compound & symmetry & system & functional & result & measured \\
\hline
NaNi2P2 & I4/mmm & - & DFT-PBE & D_calc 4.81 g/cc; cohesion energy 4.04 eV/atom; density of states at the Fermi energy 0.56 per eV per atom & - \\
In(HCO2)2(OH) & I-42d & - & DFT (r2SCAN) & D_calc 3.09 g/cc; E_compound − E_competing phases 92 meV atom⁻¹; cohesion energy 4.69 eV/atom & - \\
Cl/Ru(0001) system with 4 Cl added (geometry 746459) & - & - & our DFT code (PBEsol) & total energy change from the initial state -3.28 eV & - \\
YNiIn & P-62m & - & DFT (r2SCAN) & magnetic moment per atom 0.00 μB/atom & - \\
RaUO4 & R-3m & - & r2SCAN+rVV10 & enthalpy of formation -3.32 eV/atom & - \\
AlB2-type uranium disilicide & - & - & DFT-PBE & D_calc 9.04 g/cc; E_compound − E_competing phases 40 meV atom⁻¹; cohesion energy 5.46 eV/atom; density of states at the Fermi energy 1.74 per eV per atom & density 9.25 g/cm³ (β, hexagonal, X-ray density) \\
Ba2OI2 & Ibam & - & hybrid DFT (HSE06) & calculated smallest direct gap 4.27 eV & - \\
potarite (PdHg) & - & (1 0 1)-oriented surface & DFT (r2SCAN) & surface formation energy 0.85 J m-2 & - \\
HfO2: the (−111) surface of monoclinic HfO2 with 1 C, 2 F and 3 H added, structure 5a018b & - & - & DFT (r2SCAN) & total energy change from the initial state -6.83 eV & - \\
tricalcium divanadate & C2/c & - & DFT (r2SCAN) & D_calc 3.48 g/cc; E_compound − E_competing phases -11 meV atom⁻¹; cohesion energy 6.02 eV/atom & Ca3V2O8 (R3c): density 3.177 g/cm³ (X-ray density) \\
Li6Sr3Ta2O11 & Pmma & - & DFT (r2SCAN) & V/N 11.6 Å3/atom & volume 11.71 Å³/atom (298 K, diffraction) \\
homoepitaxial Rh(100) film grown at 530 K and 0.05 ML/s & - & - & VASP (PBE) & surface diffusion barrier on terraces 0.800 eV; step-down diffusion barrier 1.03 eV; log₁₀ of the nucleation density in islands/cm² 12.39; fraction of the seed layer still exposed at 1 ML 30.9 %; atoms exchanged into the seed 0.0 % & - \\
Si: silicon with 1 Au, 2 C and 2 H added, and 2 Si removed, structure 3dc348 & - & - & DFT (r2SCAN) & total energy change from the initial state -4.21 eV & - \\
Zr4Al3Ge & Pmm2 & He in an interstitial position (He_i) & DFT (r2SCAN) & single-atom helium binding energy in the host -2.25 eV; relaxation volume of one He interstitial 2.9 Å^3; difference in total cell magnetic moment (with minus without one interstitial He atom) 0.00 μB & - \\
B2 rhodium aluminide & Pm-3m & - & DFT-PBE & enthalpy of formation -1.08 eV/atom & formation enthalpy -212.7 kJ/mol (powder, direct synthesis calorimetry) \\
Fe3GeTe2 & P63/mmc & - & hybrid DFT (HSE06) & calculated energy gap 0.00 eV & - \\
PbLa2S3F2 & P4/nmm & - & hybrid DFT (HSE06) & calculated smallest direct gap 1.86 eV & - \\
Cs2YbCl4 (0 0 1) & I4/mmm & - & r2SCAN+rVV10 & ionisation energy 1.53 eV & - \\
Cs5GdO4 & P-1 & - & DFT (r2SCAN) & V/N 28.0 Å3/atom & - \\
30 nm of Ge with 4×10²⁰ cm⁻³ Ga on 1×10¹⁷ cm⁻³ P, after 0.3 s at 700 °C & - & - & VASP (LDA) & active surface doping concentration 32.6 10¹⁹ cm⁻³ & - \\
Sn4TeSe3 & Pm & - & vdW-DF-cx & V/N 27.6 Å3/atom & - \\
LiLaSb & F-43m & - & r2SCAN, harmonic & softest optical mode frequency at the Γ point (r2SCAN, negative for an unstable mode) 134 cm⁻¹; ω_max(Γ) (r2SCAN, no LO-TO splitting) 342 cm⁻¹; lowest phonon frequency at cell-doubling wave vectors from r2SCAN (negative values denote imaginary modes) 53 cm⁻¹; frequency of the leading phonon instability in r²SCAN (negative, 0 if no mode is unstable) 0 cm⁻¹; highest frequency in the r²SCAN phonon dispersion 361 cm⁻¹; centre of gravity of the r²SCAN vibrational density of states 174 cm⁻¹ & - \\
LiSnS2 & P-3m1 & - & r2SCAN+rVV10 & calculated energy gap 0.00 eV & - \\
zircon-type hafnium(IV) silicate & - & - & r2SCAN+rVV10 & modulus of rigidity 116 GPa; Young's modulus of elasticity 299 GPa & Young's modulus 297 GPa (powder, nanoindentation) \\